Simulation summary

compound, space group, case, functional, remark, result, lab value
Sb2O3, -, nanosheet, PBE0@PBE, -, computed band gap 4.78 eV, -
W2CoCu, P4/mmm, -, GGA-PBEsol, -, mass density 15.43 g/cm3; average nearest-neighbor distance ⟨dNN⟩ 2.598 Å; length of lattice vector a 4.487 Å; c 2.620 Å; average W-site bond length (8 nearest neighbors) 2.598 Å, -
tungsten palladium germanide (WPdGe), P-62m, at the lattice parameters of TiPdGe, GGA-PBE, -, average nearest-neighbor distance ⟨dNN⟩ 2.572 Å; average W-site bond length (11 nearest neighbors) 2.868 Å, -
tantalum oxide (Ta2O5), Pmm2, under uniaxial strain of +0.5% in the [001] direction, r²SCAN, -, length of lattice vector a 3.836 Å; b lattice parameter 7.314 Å; c 6.229 Å; mass density 8.397 g/cm3; average nearest-neighbor distance ⟨dNN⟩ 1.936 Å; min. Ta–1NN distance 1.921 Å, unstrained Ta2O5 (rhombic): density 8.2 g/cm³
double perovskite Sr2MgWO6, I4/m, "-3% (001) biaxial strain, out-of-plane dimension fixed", GGA-PBE, without LO-TO splitting, highest Γ-point phonon frequency 861 cm⁻¹, "unstrained Sr2MgWO6 (I4/m): highest zone-centre phonon 857 cm⁻¹ (powder, Raman)"
hexagonal GaTe, -, -, PBE+D3(BJ), -, lowest zone-centre optic mode frequency (negative when imaginary) 18.71 cm⁻¹, -
SnSSe, -, "nanosheet, in-plane strain: -1.2%, biaxial", GGA-PBEsol, without LO-TO splitting, highest Γ-point phonon frequency 334 cm⁻¹, -
FePdAs2Se2, P21, at 2.5 GPa, GGA-PBEsol, -, atomic volume 16.4 Å^3/atom, -
cobalt platinum nickel silicide (Co2PtNiSi4), Pm, -, MACE-MPA-0 (machine-learned potential), without LO-TO splitting, highest Γ-point phonon frequency 399 cm⁻¹, -
copper zinc oxide (CuZn4O5), R3m, -, MACE-MPA-0 (machine-learned potential), -, formation energy per atom -1.35 eV atom⁻¹, -
HfMo5CN5, P3m1, under biaxial strain of -3% in the (11-20) plane, GGA-PBEsol, -, atomic volume 9.8 Å^3/atom, -
Pt2AgZn intermetallic, P4/mmm, -, GGA-PBE, -, lowest zone-centre optic mode frequency (negative when imaginary) 66.55 cm⁻¹, -
lanthanum scandium indium oxide (La2ScInO6), Fm-3m, -, GGA-PBEsol, -, formation energy per atom -2.87 eV atom⁻¹, -
zinc mercury selenide (ZnHgSe2), P-4m2, -, PET-OMAD-S (machine-learned potential), -, bulk elastic modulus 56 GPa, -
α-cristobalite SiO2, P41212, -, GGA-PBE, -, polycrystalline shear modulus in the Voigt-Reuss-Hill approximation 41.14 GPa; VRH-averaged elastic modulus E 66.23 GPa; c11 58.33 GPa; c12 2.74 GPa; c13 -5.75 GPa; c33 46.19 GPa, "shear modulus 39.1 GPa (single crystal, Brillouin scattering), Young's modulus 65.17 GPa (α-cristobalite, 298 K, isotropic aggregate average from single-crystal elastic constants), C11 59.4 GPa (Brillouin scattering), C12 3.8 GPa (Brillouin scattering), C13 -4.4 GPa (Brillouin scattering), C33 42.4 GPa (Brillouin scattering)"
C15 ZrZn2, Fd-3m, -, rev-vdW-DF2, -, electronic density of states near the Fermi level (within about 0.2 eV) 1.270 states/eV per atom, -
lanthanum iodide (LaI3), P63/m, -, PET-MAD-S 1.6 (machine-learned potential), without LO-TO splitting, highest Γ-point phonon frequency 114 cm⁻¹, -
InGa3TeSe3, P3m1, under biaxial strain of -0.75% in the (0001) plane, PBE+D3(BJ), -, atomic volume 26.8 Å^3/atom, -
LiBeBi intermetallic, P4/nmm, -, WC, doubtful, lowest zone-centre optic mode frequency (negative when imaginary) 15.21 cm⁻¹, -
Al2TeSe, P63mc, -, rev-vdW-DF2, -, c33 33.00 GPa; c44 7.85 GPa; Poisson's ratio (Hill) 0.252, -
titanium oxide (TiO2), P42/nmc, -, RPBE, -, atomic volume 10.8 Å^3/atom, "TiO2 (P42/mnm): volume 10.39 Å³/atom (300 K, diffraction)"
CaZn5O6, P31m, -, MACE-MPA-0 (machine-learned potential), -, polycrystalline shear modulus in the Voigt-Reuss-Hill approximation 32.10 GPa; VRH-averaged elastic modulus E 88.10 GPa; c11 162.2 GPa; c12 99.83 GPa; c13 89.23 GPa; c33 155.2 GPa, -
tantalum tungsten titanium carbide (Ta3WTiC5), Imm2, -, GGA-PBEsol, -, formation energy per atom -0.59 eV atom⁻¹, -
magnesium zinc oxide (MgZnO2), P4/mmm, under biaxial strain of +3% in the (001) plane, GGA-PBE, -, lowest zone-centre optic mode frequency (negative when imaginary) 135.2 cm⁻¹; average high-frequency dielectric constant 4.406, -